DFT results

W₃CAs (space group Cmcm) was studied in HSE06 hybrid DFT, where its enthalpy of formation equals 0.22 eV atom⁻¹. In₂PbFeCl₆ (space group R3̄) (under uniaxial strain of -2.4% in the [112̄0] direction) was studied in DFT (PBEsol), where its c lattice constant equals 16.90 Å, its ρ_calc equals 4.353 g/cm^3, its average nearest-neighbor distance equals 2.591 Å, its distance from indium to the closest atom in its first coordination shell equals 3.068 Å, its longest center-to-vertex distance in the In coordination polyhedron equals 3.213 Å and its average transverse strain equals 1.118 %. MgZnSe₂ (space group P6̄m2) (under uniaxial strain of +2% in the [0001] direction) was studied in PBEsol+D3(BJ), where its strain energy E_s equals 1.992 meV/atom and its uniaxial stress (tension positive) equals 1.389 GPa. Within DFT-LDA, LaCrC2 (space group Amm2) (at 8 GPa) is found to have a V/N of 13.1 Å^3/atom. Co₄Au₅ (space group I4/mmm) (ferromagnetic (001) planes stacked antiferromagnetically) was studied in DFT (PBEsol), where its a-axis lattice constant equals 8.130 Å, its c lattice constant equals 3.902 Å, its ρ_calc equals 15.72 g/cm^3 and its average nearest-neighbor distance equals 2.600 Å. FeCdGe₂As₄ (space group I4̄) was studied in r2SCAN meta-GGA, where its net magnetization equals 0.49 Bohr magnetons per atom. Experimentally, C30H12O4 (P-1) has an optical gap of 2.2 eV (film, UV-vis absorption onset). C₃₀H₁₂O₄ (space group P1̄) was studied in PBE0, where its calculated electronic band gap equals 2.56 eV. Within DFT (PBEsol), NbCo₃Ni₂ (space group P4/mmm) (remark: without LO-TO splitting) is found to have a top zone-centre optical mode of 262 cm⁻¹.